When LaY2Sc2 [P4/mbm] is calculated with PET-OMat-S (machine-learned potential), the C44 is 27.41 GPa, the VRH Poisson's ratio is 0.261, the speed of sound (longitudinal, polycrystalline) is 3.925 km s⁻¹, the transverse elastic wave velocity in the polycrystal is 2.232 km s⁻¹ and the Debye temperature ΘD from the average sound velocity is 235.7 K.
When Cs2RbIn9 [I-4m2, no. 119] is calculated with PET-MAD-S 1.6 (machine-learned potential), the C44 is 14.55 GPa, the largest normal-mode wavenumber at the simulation cell's Brillouin-zone center is 195.7 cm⁻¹, the enthalpy of mixing ΔH_mix from the I-4m2 end members CsIn3 and RbIn3 is -0.257 meV atom⁻¹, the VRH Poisson's ratio is 0.267, the speed of sound (longitudinal, polycrystalline) is 2.836 km s⁻¹ and the transverse elastic wave velocity in the polycrystal is 1.598 km s⁻¹.
When RhCo4Al5 [P4/mmm, no. 123] is calculated with PET-OMat-S (machine-learned potential), the C44 is 130.1 GPa, the VRH Poisson's ratio is 0.265, the speed of sound (longitudinal, polycrystalline) is 6.867 km s⁻¹, the transverse elastic wave velocity in the polycrystal is 3.883 km s⁻¹ and the Debye temperature ΘD from the average sound velocity is 561.5 K.
When GaAl3N2P2 [P3m1, no. 156] is calculated with PET-OMAD-S (machine-learned potential), the C44 is 48.15 GPa, the VRH Poisson's ratio is 0.305, the estimated Vickers hardness (empirical correlation) is 7.473 GPa, the speed of sound (longitudinal, polycrystalline) is 7.338 km s⁻¹, the transverse elastic wave velocity in the polycrystal is 3.885 km s⁻¹ and the Debye temperature ΘD from the average sound velocity is 521.5 K.
We ran PET-MAD-S 1.6 (machine-learned potential) on Ti6CuGa2 [P-62m, no. 189] and found that its C44 is 66.04 GPa, its VRH Poisson's ratio is 0.284, its speed of sound (longitudinal, polycrystalline) is 5.809 km s⁻¹, its transverse elastic wave velocity in the polycrystal is 3.192 km s⁻¹ and its Debye temperature ΘD from the average sound velocity is 419.3 K.
We ran EAM (force field) on Co4Ag5Cu3 [P3m1, no. 156] and found that its C44 is 34.63 GPa and its VRH Poisson's ratio is 0.357.
We ran SevenNet-0 (machine-learned potential) on Ta5VMo4 [P4/mmm, no. 123] and found that its C44 is 34.86 GPa, its VRH Poisson's ratio is 0.417, its speed of sound (longitudinal, polycrystalline) is 4.614 km s⁻¹, its transverse elastic wave velocity in the polycrystal is 1.736 km s⁻¹ and its Debye temperature ΘD from the average sound velocity is 229.4 K.
When RuPtP [F-43m, no. 216] is calculated with GGA-PBEsol, the C44 is 57.37 GPa, the VRH Poisson's ratio is 0.334, the speed of sound (longitudinal, polycrystalline) is 5.555 km s⁻¹, the transverse elastic wave velocity in the polycrystal is 2.771 km s⁻¹ and the Debye temperature ΘD from the average sound velocity is 381.9 K.
When Li2Nb2Se3S [P3m1, no. 156] is calculated with MACE-MPA-0 (machine-learned potential), the C44 is 37.20 GPa, the VRH Poisson's ratio is 0.225, the speed of sound (longitudinal, polycrystalline) is 4.887 km s⁻¹, the transverse elastic wave velocity in the polycrystal is 2.910 km s⁻¹ and the Debye temperature ΘD from the average sound velocity is 367.0 K.
We ran PET-MAD-S 1.6 (machine-learned potential) on Ba2Pt3Zn6 [P-62m] and found that its C44 is 16.04 GPa, its VRH Poisson's ratio is 0.329, its speed of sound (longitudinal, polycrystalline) is 3.105 km s⁻¹, its transverse elastic wave velocity in the polycrystal is 1.566 km s⁻¹ and its Debye temperature ΘD from the average sound velocity is 189.0 K.
We ran MACE-MPA-0 (machine-learned potential) on Ca3IrO6 [R-3, no. 148] and found that its C44 is 33.44 GPa, its VRH Poisson's ratio is 0.326, its speed of sound (longitudinal, polycrystalline) is 5.489 km s⁻¹, its transverse elastic wave velocity in the polycrystal is 2.787 km s⁻¹ and its Debye temperature ΘD from the average sound velocity is 383.8 K.
We ran SevenNet-0 (machine-learned potential) on RbLiSnCl6 [P312] and found that its C44 is 6.07 GPa, its VRH Poisson's ratio is 0.309, its speed of sound (longitudinal, polycrystalline) is 2.974 km s⁻¹, its transverse elastic wave velocity in the polycrystal is 1.564 km s⁻¹ and its Debye temperature ΘD from the average sound velocity is 165.5 K.
When PtPdAgGa [P4mm, no. 99] is calculated with PET-OMAD-S (machine-learned potential), the C44 is 68.98 GPa and the VRH Poisson's ratio is 0.347.
When HfTaFe4 [F-43m, no. 216] is calculated with GGA-PBEsol, the C44 is 106.1 GPa, the largest atomic spin magnetic moment is 1.637 μ_B and the VRH Poisson's ratio is 0.308.
We ran PET-OMat-S (machine-learned potential) on SrRh2Al2 [P4/nmm, no. 129] and found that its C44 is 36.10 GPa, its VRH Poisson's ratio is 0.318, its speed of sound (longitudinal, polycrystalline) is 4.806 km s⁻¹, its transverse elastic wave velocity in the polycrystal is 2.481 km s⁻¹ and its Debye temperature ΘD from the average sound velocity is 307.6 K.
We ran MACE-MPA-0 (machine-learned potential) on FeNi2 [I41/amd, no. 141] and found that its C44 is 124.1 GPa, its VRH Poisson's ratio is 0.293, its speed of sound (longitudinal, polycrystalline) is 6.119 km s⁻¹, its transverse elastic wave velocity in the polycrystal is 3.310 km s⁻¹ and its Debye temperature ΘD from the average sound velocity is 490.3 K.
When Zr2Co2Au [P4/mbm, no. 127] is calculated with SevenNet-l3i5 (machine-learned potential), the C44 is 44.29 GPa, the VRH Poisson's ratio is 0.376, the speed of sound (longitudinal, polycrystalline) is 4.471 km s⁻¹, the transverse elastic wave velocity in the polycrystal is 1.995 km s⁻¹ and the Debye temperature ΘD from the average sound velocity is 262.9 K.
When Sc4Pd2NiZn [R-3m] is calculated with PET-OMat-S (machine-learned potential), the C44 is 26.85 GPa, the VRH Poisson's ratio is 0.353, the speed of sound (longitudinal, polycrystalline) is 4.816 km s⁻¹, the transverse elastic wave velocity in the polycrystal is 2.296 km s⁻¹ and the Debye temperature ΘD from the average sound velocity is 294.4 K.
When Hf2Rh2In [P4/mbm] is calculated with PET-MAD-S 1.6 (machine-learned potential), the C44 is 61.68 GPa, the VRH Poisson's ratio is 0.339, the speed of sound (longitudinal, polycrystalline) is 4.331 km s⁻¹, the transverse elastic wave velocity in the polycrystal is 2.136 km s⁻¹ and the Debye temperature ΘD from the average sound velocity is 270.9 K.
We ran MACE-MPA-0 (machine-learned potential) on NbCoSi [P4/nmm] and found that its C44 is 109.8 GPa, its VRH Poisson's ratio is 0.277, its speed of sound (longitudinal, polycrystalline) is 6.777 km s⁻¹, its transverse elastic wave velocity in the polycrystal is 3.764 km s⁻¹ and its Debye temperature ΘD from the average sound velocity is 522.8 K.
When CuIn2AsS2 [I-4m2, no. 119] is calculated with MACE-MPA-0+D3(BJ) (machine-learned potential), the C44 is 30.61 GPa, the VRH Poisson's ratio is 0.354, the speed of sound (longitudinal, polycrystalline) is 4.303 km s⁻¹, the transverse elastic wave velocity in the polycrystal is 2.045 km s⁻¹ and the Debye temperature ΘD from the average sound velocity is 238.9 K.
We ran EAM (force field) on NiAg2Cu4 [R3m, no. 160] and found that its C44 is 31.04 GPa, its VRH Poisson's ratio is 0.383, its speed of sound (longitudinal, polycrystalline) is 4.121 km s⁻¹, its transverse elastic wave velocity in the polycrystal is 1.793 km s⁻¹ and its Debye temperature ΘD from the average sound velocity is 252.6 K.
We ran MACE-MPA-0 (machine-learned potential) on AgCuAl [I4mm, no. 107] and found that its C44 is 63.01 GPa and its VRH Poisson's ratio is 0.394.
In the lab, CuO (C2/c) shows a Poisson's ratio of 0.31 (polycrystal, measured elastic data extrapolated to full density) and a Debye temperature of 390 K (calorimetric, low-temperature heat capacity). When CuO [P42/mmc] is calculated with SevenNet-0 (machine-learned potential), the C44 is 4.17 GPa, the VRH Poisson's ratio is 0.454, the speed of sound (longitudinal, polycrystalline) is 5.111 km s⁻¹, the transverse elastic wave velocity in the polycrystal is 1.491 km s⁻¹ and the Debye temperature ΘD from the average sound velocity is 226.8 K.